Calculated properties

[PBEsol] vacancy-ordered double perovskite Rb₂SnCl₆, at a pressure of 2 GPa (remark: without LO-TO splitting): maximum zone-center phonon frequency (no LO-TO splitting) = 319 1/cm; vs observed: Rb2SnCl6 (Fm-3m) at ambient pressure: highest zone-centre phonon 318.2 cm⁻¹ (single crystal, 295 K, Raman)